Calculated properties

[WC] wurtzite ZnS (P63mc): electron effective mass = 0.17 m0 [observed: electron mass 0.28 m_e (experimental value quoted from Madelung's 1992 compilation)]
[GGA-PBE] HfSiC2 (P6_3mc), +0.5% biaxial strain in the (0001) plane: volume per atom = 13 Å3/atom